Calculated properties

* MnS6F2 (C2/m): HSE06 hybrid DFT largest atomic spin magnetic moment 4.263 Bohr magnetons
* Ru2FeAl (Fm-3m), spins up-up-down-down: HSE06 hybrid DFT largest atomic spin magnetic moment 3.514 Bohr magnetons
* Ruddlesden-Popper Sr$_2$FeO$_4$, moments aligned in the same direction: DFT-LDA largest atomic spin magnetic moment 2.384 Bohr magnetons [measured: Sr2FeO4 (I4/mmm): ordered moment 2.65 μB (for Fe, 1.8 K, neutron powder diffraction)]
* RbUO$_3$ (#221): HSE06 hybrid DFT largest atomic spin magnetic moment 0.879 Bohr magnetons [measured: ordered moment 0.2 μB (for U, roughly, at a low temperature, by neutron diffraction, on a powder)]
* MnSnGe (#107), udud magnetic order: r2SCAN meta-GGA largest atomic spin magnetic moment 3.059 Bohr magnetons
* O (#166), under 1.5 GPa: revTPSS largest atomic spin magnetic moment 0.803 Bohr magnetons, median energy of optical transitions 14.74 eV
* RuAgF6 (R-3), +1.2% uniaxial strain along [0001]: SCAN (remark: doubtful: the run may have ended in a false, metastable or unconverged electronic or spin state) largest atomic spin magnetic moment 0.370 Bohr magnetons
* C4H12Br4CuN2 (C2/c), at 3 GPa: MS0 largest atomic spin magnetic moment 0.535 Bohr magnetons
* FeCu3C6N6 (P-31m): HSE06 hybrid DFT largest atomic spin magnetic moment 0.929 Bohr magnetons
* AgCrP$_2$S$_6$ (#13), uniaxial [001] strain of +2.4%: HSE06 hybrid DFT (remark: not the ground state) largest atomic spin magnetic moment 2.921 Bohr magnetons
* Na$_2$IrF$_6$ (#162), under 5 GPa: r²SCAN+rVV10 largest atomic spin magnetic moment 0.598 Bohr magnetons
* NdMgPO (R-3m): B3LYP largest atomic spin magnetic moment 2.827 Bohr magnetons
* Gd2Sn2O7 (Fd-3m): N12 largest atomic spin magnetic moment 6.741 Bohr magnetons [measured: ordered moment 6 μB (pyrochlore, for Gd, 0.1 K, powder neutron diffraction)]
* CuOF (#12): HSE12s largest atomic spin magnetic moment 0.439 Bohr magnetons
* Cd$_3$MnS$_3$Se (#38), +1% (001) biaxial strain: HSE06 hybrid DFT largest atomic spin magnetic moment 4.482 Bohr magnetons
* CuSnO$_2$ (#12), -4.5% (010) biaxial strain: rVV10 largest atomic spin magnetic moment 0.510 Bohr magnetons, strain energy E$_s$ 22.47 meV atom⁻¹, mean biaxial stress (tension positive) -4.893 GPa
* RbCeS$_2$ (#166), strained +4.5% in shear between [11$\bar{2}$0] and [0001]: r²SCAN+SOC largest atomic spin magnetic moment 0.975 Bohr magnetons, maximum absolute m$_{orb}$ over all atomic sites 0.191 Bohr magnetons
* spinel CdCr$_2$Se$_4$: GGA-PBEsol largest atomic spin magnetic moment 2.950 Bohr magnetons
* Ba$_2$MnB$_2$O$_6$ (#12), in the ferromagnetic phase: r2SCAN meta-GGA largest atomic spin magnetic moment 4.555 Bohr magnetons
* Mg$_2$MnN$_3$ (#2), uniaxial [001] strain of -1%: HSE06 hybrid DFT largest atomic spin magnetic moment 1.701 Bohr magnetons
* infinite-layer LaNiO$_2$: r²SCAN+SOC (remark: doubtful) largest atomic spin magnetic moment 0.895 Bohr magnetons
* C$_{14}$H$_{24}$CoN$_2$O$_{15}$P$_4$ (#15): HSE06 hybrid DFT (remark: doubtful: the run may have ended in a false, metastable or unconverged electronic or spin state) largest atomic spin magnetic moment 0.918 Bohr magnetons
* NpGa$_6$ (#123): GGA-PBEsol (remark: doubtful: differences from other cells or methods may come from unequal k-meshes, smearings or other settings) largest atomic spin magnetic moment 4.795 Bohr magnetons
* Cs$_4$CrS$_4$ (#121): MS2 largest atomic spin magnetic moment 1.763 Bohr magnetons